First-principles data

crystal & symmetry & system & method & remark & calculated E$_g$ [eV] & experiment \\
\hline
PtV$_2$Se$_6$ & No. 12 & - & HISS & - & 0.00 & - \\
Mg$_4$Sc$_5$Rh & No. 123 & - & r2SCAN & - & 0.00 & - \\
CoCu4 & - & (0001) film, about 10 Å thick ({111} on the underlying cubic axes), with Fe for the outermost Cu & MS-B86bl & - & 0.00 & - \\
MnCoGe & P-62m & (10-10) surface, 15.8 Å film & r2SCAN & - & 0.00 & - \\
Au3InSbBi & P21/m & (010) surface, 6.1 Å film & GAM & - & 0.00 & - \\
Mg$_4$Zn$_3$(0001) surface & No. 176 & 9.2 Å film & MVS & - & 0.00 & - \\
Ba$_2$IrO$_4$(100) surface & No. 139 & 6.0 Å film & PBEsol & - & 0.00 & Ba2IrO4 (I4/mmm): band gap 0.11 eV (film, 295 K, optical absorption edge) \\
Mn$_4$GaC$_2$As(11$\bar{2}$0) surface & No. 187 & 5.8 Å film & HSE06 & - & 0.00 & - \\
In8Te2Se3S3 & Cm & sheet, 1 layer & rVV10 & - & 0.98 & - \\
BaCaZn(010) surface & No. 12 & 6.7 Å film & r2SCAN & - & 0.00 & - \\
Tl$_2$TiO$_3$(100) surface & No. 62 & 12.6 Å film & PBEsol & doubtful: the cells may differ in a second way, such as a distortion that only some of them made, so their differences needn't come from the stated change & 2.27 & - \\
ordered W$_{0.75}$Mo$_{0.25}$C & - & (100) film, about 7 Å thick ({11-20} on the underlying hexagonal axes), with V for the outermost Mo & HSE06 & - & 0.00 & - \\
La$_5$NiTe$_2$ & No. 55 & - & OFR2 & - & 0.00 & - \\
Cs$_5$KH$_4$F$_2$ & No. 12 & - & r2SCAN+D3(BJ)-ATM+SOC & - & 3.19 & - \\
FeAl & Imma & (001) surface, 16.3 Å film & PBEsol & - & 0.00 & bulk FeAl (Pm-3m): band gap 0 eV (metallic, no gap) \\
NH4At & P-43m & (110) surface, 6.2 Å film & HSE06 & - & 3.34 & - \\
Sr$_8$N$_4$O(001) surface & No. 216 & 10.8 Å film & HISS+SOC & - & 0.00 & - \\
Ta$_8$Pt(001) surface & No. 69 & 13.6 Å film & HSE06 & - & 0.00 & - \\
CsCdInP$_2$(100) surface & No. 12 & 20.5 Å film & HSE06 & - & 1.33 & - \\
Ta3W & - & (110) film, about 9 Å thick, with V for the outermost W & PBEsol & - & 0.00 & - \\
Au$_2$AgZn$_4$ & No. 12 & - & r2SCAN & - & 0.00 & - \\
Ru2Ge3 & P-4c2 & - & r2SCAN & - & 0.46 & band gap 0.34 eV (high-temperature, thermal gap) \\
Cd$_3$HgS$_2$SeTe & No. 38 & - & r2SCAN0 & - & 1.62 & - \\
ordered AlP$_{0.5}$Sb$_{0.5}$ & No. 160 & - & HSE06 & - & 1.00 & - \\